GGA-PBEsol gives marcasite-type RuP2 (space group Pnnm) a cell volume per atom of 14.3 A^3/atom. Experiment gives RuP2 (Pnnm) a volume of 14.42 Å³/atom (diffraction).
GGA-PBE predicts that SrLuCuS3 (space group Cmcm) has a cell volume per atom of 21.4 A^3/atom. In the lab, it shows a volume of 21.15 Å³/atom (298 K, diffraction).
GGA-PBE predicts that Ga4B3P7 (space group Cm) (uniaxially strained by +1.5% along [001]) has a cell volume per atom of 16.6 A^3/atom.
GGA-PBE predicts that SrSnTe3 (space group P63/mmc) has a cell volume per atom of 34.6 A^3/atom.
GFN1-xTB (tight binding) predicts that ordered AlP0.75As0.25 (space group Amm2) (+2% (001) biaxial strain) has a cell volume per atom of 21.8 A^3/atom.
PET-OMat-S (machine-learned potential) predicts that Ga2AlNAs2 (space group Cm) has a cell volume per atom of 18.8 A^3/atom.
GFN1-xTB (tight binding) predicts that Ru7Co (space group P4/mmm) (uniaxially strained by +1.6% along [001]) has a cell volume per atom of 13.6 A^3/atom.
rev-vdW-DF2 predicts that MoVS4 (space group P-6m2) (uniaxially strained by -2% along [1-100]) has a cell volume per atom of 17.2 A^3/atom.
GGA-PBEsol predicts that Fe2NCl (space group P3m1) has a cell volume per atom of 12.8 A^3/atom.
PET-MAD-S 1.6 (machine-learned potential) predicts that CdAs (space group Fm-3m) has a cell volume per atom of 21.9 A^3/atom.
PBE+D3(BJ) predicts that ordered NbS1.25Se0.75 (space group P3m1) has a cell volume per atom of 19.6 A^3/atom.
SevenNet-0 (machine-learned potential) predicts that TiCuAl2 (space group Imm2) has a cell volume per atom of 14.9 A^3/atom.
GGA-PBE gives Dy2Ni2P3 (space group Cmcm) a cell volume per atom of 16.0 A^3/atom.
Tersoff (force field) predicts that zincblende Si0.5Ge0.5 (space group F-43m) (at a pressure of 3 GPa) has a cell volume per atom of 20.6 A^3/atom.
GGA-PBEsol gives Cd2HgF6 (space group C2/c) a cell volume per atom of 13.5 A^3/atom.
r²SCAN gives MoO3 (space group Pm-3m) a cell volume per atom of 13.6 A^3/atom. In the lab, MoO3 (Pnma) shows a volume of 12.68 Å³/atom (diffraction).
GGA-PBEsol predicts that MnTe (space group P63/mmc) has a cell volume per atom of 21.5 A^3/atom. When it is measured, the volume is 25.20 Å³/atom (diffraction).
rev-vdW-DF2 predicts that AlB2As3 (space group Cmcm) has a cell volume per atom of 19.9 A^3/atom.
PET-OMat-S (machine-learned potential) gives CoNiGeSi (space group P21) (+1.2% uniaxial strain along [100]) a cell volume per atom of 12.0 A^3/atom.
PET-OMat-S (machine-learned potential) gives Zr2RhGa (space group Pmmm) (remark: doubtful: it relaxed to a cell whose proportions differ from the given one's by over 8%) a cell volume per atom of 18.4 A^3/atom.
Vashishta (force field) predicts that SiO2 (space group I4/mmm) (+1% (001) biaxial strain) has a cell volume per atom of 17.6 A^3/atom. Measurements on unstrained SiO2 (P3121) find a volume of 12.62 Å³/atom (diffraction).
PBE+D3(BJ) gives GeSSe (space group P3m1) a cell volume per atom of 20.8 A^3/atom.
GGA-PBE gives alpha-NaVO3 (space group C2/c) (-1% biaxial strain in the (001) plane) a cell volume per atom of 14.6 A^3/atom. In experiments on unstrained NaVO3 (Cc), the volume is 13.74 Å³/atom (diffraction).
PBE+U predicts that Sr2Lu2Mn4O11 (space group Cmmm) has a cell volume per atom of 12.1 A^3/atom.
GGA-PBEsol predicts that Cd3Ga2O6 (space group R3m) (uniaxially strained by -3% along [11-20]) has a cell volume per atom of 13.2 A^3/atom.
GGA-PBE gives ScFe2Co2Ge2 (space group Pnnm) a cell volume per atom of 13.7 A^3/atom.
PET-MAD-S 1.6+D3(BJ) (machine-learned potential) gives In2GaPAs2 (space group P-4m2) (-1% (001) biaxial strain) a cell volume per atom of 24.9 A^3/atom.
GGA-PBEsol predicts that CsLiS (space group P63/mmc) has a cell volume per atom of 27.0 A^3/atom.
SevenNet-l3i5 (machine-learned potential) predicts that HfV3O8 (space group Immm) has a cell volume per atom of 10.9 A^3/atom.
EAM (force field) predicts that ordered W0.875Mo0.125 (space group C2/m) (+1.2% (001) biaxial strain) has a cell volume per atom of 16.1 A^3/atom.
SevenNet-l3i5 (machine-learned potential) gives ordered In1.5Al0.5O3 (space group R3) (-1.6% (0001) biaxial strain) a cell volume per atom of 11.7 A^3/atom.
PET-MAD-S 1.6+D3(BJ) (machine-learned potential) predicts that KTaO3 (space group Pm-3m) has a cell volume per atom of 12.6 A^3/atom. In experiments on it, the volume is 12.69 Å³/atom (298 K, diffraction).